Computed values

With PET-OMat-S (machine-learned potential), we obtain for stannite Cu₂HgSiTe₄ (uniaxial [100] strain of +1.6%, laterally clamped) an energy relative to the unstrained cell of 1.520 meV/atom and a uniaxial stress, positive in tension of 1.033 GPa.

Calculations on Ga5AlAs4Sb2 (space group Pmm2) with r2SCAN meta-GGA yield an energy of formation of -0.38 eV per atom.

With EAM (force field), we obtain for orthorhombic Au1 Cu2 Zr1 (space group Pmm2, no. 25) (remark: doubtful: it relaxed to a cell whose proportions differ from the given one's by over 8%) a volume of 15.8 Å³ per atom.

Calculations on Ca2La4CoNi3 (space group Cm) with r2SCAN meta-GGA yield a lowest optical phonon at the zone centre (negative if imaginary) of 44.21 cm⁻¹.

With DFT-LDA, we obtain for tetragonal Ag1 Al3 As2 Te2 (space group P4̄m2, no. 115) (remark: without LO-TO splitting) a top optical phonon of 375 cm⁻¹.

With DFT (PBEsol), we obtain for hexagonal Al1 C1 O1 Y1 (space group P6₃mc, no. 186) a calculated smallest direct gap of 2.107 eV.

Calculations on body-centered cubic Ba (biaxially strained by -3% in the (001) plane) with HSEsol yield a density of states within about 0.2 eV of the Fermi level of 1.063 states/eV per atom, a mean Fermi velocity of 4.284 10⁵ m/s, an energy relative to the unstrained cell of 3.648 meV/atom and a mean in-plane stress, positive in tension of -0.300 GPa.

Calculations on cubic Co2 Li1 Sn1 (space group Fm3̄m, no. 225) with DFT-LDA yield a calculated band gap of 0.00 eV.

Calculations on triclinic As3 Sb1 Si1 Sn1 Zn2 (space group P1, no. 1) with HSE06 hybrid DFT yield an energy of formation of -0.21 eV per atom.

Calculations on orthorhombic Ca2 S1 Te2 Zn1 (space group Immm, no. 71) with DFT (PBEsol) yield a mean electron mass of 0.70 electron masses.

Calculations on BeZn4S5 (space group I-4m2) with PET-OMAD-S+D3(BJ) (machine-learned potential) yield a lowest optical phonon at the zone centre (negative if imaginary) of 71.29 cm⁻¹.

With r2SCAN meta-GGA, we obtain for rhombohedral As1 Ga5 In1 N1 P4 (space group R3, no. 146) an energy of formation of -0.40 eV per atom.

Calculations on tetragonal Cd1 Ga3 (space group P4/mmm, no. 123) with rSCAN (remark: doubtful: it includes the strain energy of another functional's geometry) yield an energy of formation of 0.12 eV per atom.

With DFT (PBEsol), we obtain for trigonal ordered ZnSe₀.₅Te₀.₅ (space group P3m1, no. 156) (under 0.5 GPa pressure) a volume of 24.9 Å³ per atom.

Calculations on hexagonal Ir1 Rh1 V1 (space group P6₃/mmc, no. 194) with r2SCAN meta-GGA yield a calculated band gap of 0.00 eV.

Calculations on trigonal Mo3 N6 W1 Zr2 (space group P312, no. 149) with HSE06 hybrid DFT yield a volume of 10.5 Å³ per atom.

With DFT (PBEsol), we obtain for cubic Pt1 Sb1 Y1 (space group F4̄3m, no. 216) (uniaxial strain ε = -0.75% along [111]) a calculated band gap of 0.34 eV. In the lab, unstrained Pt1 Sb1 Y1 (F-43m) shows a band gap of 0.16 eV (high-temperature resistivity).

Calculations on BiSbO4 (space group I41/a) with DFT (PBEsol) yield a mean electronic relative permittivity of 6.076, a long-wavelength refractive index (mean over directions) of 2.465 and a birefringence (extraordinary less ordinary index) of -0.030.

Calculations on Ru3Al2Sn (space group P-3m1) with HSE06 hybrid DFT yield an elastic constant C33 of 373.3 GPa, an elastic constant C44 of 130.9 GPa, a Poisson's ratio (Hill average) of 0.265, a longitudinal speed of sound in a polycrystal of 6.455 km/s, a transverse speed of sound in a polycrystal of 3.649 km/s and an elastic Debye temperature of 499.4 K.

Calculations on In2Al3PAs4 (space group I-4m2) with HSE06 hybrid DFT yield a calculated band gap of 1.81 eV.

With r2SCAN meta-GGA, we obtain for Li2AcBSe4 (space group I-42m) a mean electron mass of 0.40 electron masses.

Calculations on hexagonal In1 Li6 Sn1 (space group P6̄m2, no. 187) with MACE-MPA-0 (machine-learned potential) yield an elastic constant C44 of 12.04 GPa, a Poisson's ratio (Hill average) of 0.284, a longitudinal speed of sound in a polycrystal of 3.622 km/s, a transverse speed of sound in a polycrystal of 1.988 km/s and an elastic Debye temperature of 247.1 K.

Calculations on monoclinic Au2 Bi2 Cs1 K1 Rb2 (space group Pm, no. 6) with mBEEF yield a mean electron mass of 0.27 electron masses.

Calculations on tetragonal Sb1 Sc2 Te1 (space group P4/mmm, no. 123) with DFT (PBEsol) yield a density of states within about 0.2 eV of the Fermi level of 0.482 states/eV per atom, a mean Fermi velocity of 5.482 10⁵ m/s, a shear modulus (Hill average) of 39.86 GPa, a Young's modulus (Hill average) of 101.0 GPa, an elastic constant C11 of 120.7 GPa and an elastic constant C12 of 75.52 GPa.